Computed values

compound; symmetry; method; result; experiment
K2HgS; Fm-3m, #225; DFT (r2SCAN); "theoretical density 4.42 g cm⁻³; formation energy with respect to competing phases 86 meV per atom; cohesive energy Ec 2.15 eV per atom"; -
Ca3La3Sb4; Amm2, #38; DFT (r2SCAN); formation energy from the elements -1.23 eV per atom; -
CsCuZrSe3; Cmcm; r2SCAN+rVV10; cell volume per atom 26.4 Å³/atom; volume 26.32 Å³/atom (153 K, diffraction)
SrSc2ThO6; P21/m, #11; DFT (r2SCAN); formation energy from the elements -3.78 eV per atom; -
RbPdPb; F-43m, #216; DFT (r2SCAN); "theoretical density 6.18 g cm⁻³; formation energy with respect to competing phases 170 meV per atom; cohesive energy Ec 2.70 eV per atom; DOS at EF 0.03 per eV per atom"; -
Na6Si2O7; P1, #1; hybrid DFT (HSE06); calculated bandgap energy 5.04 eV; -
Ti2Ru2Rh4B; Imm2, #44; DFT (r2SCAN); formation energy from the elements -0.61 eV per atom; -
LiFeF4; P2/c, #13; hybrid DFT (HSE06); "lowering of the HSE06 energy gap when all spins are set parallel 0.34 eV; HSE06 band gap Eg for ferromagnetic ordering 5.02 eV"; -
Re2SiAs2; P-4c2, #116; r2SCAN+rVV10; calculated lowest direct bandgap 0.59 eV; -
YPt2Al; R-3m; DFT (r2SCAN); calculated bandgap energy 0.00 eV; -
TiSCl; P-3m1, #164; hybrid DFT (HSE06); Eg^HSE06 1.20 eV; -
Cs3SrTlSn3; C2/m, #12; DFT (r2SCAN); magnetic moment 0.00 μ_B/atom; -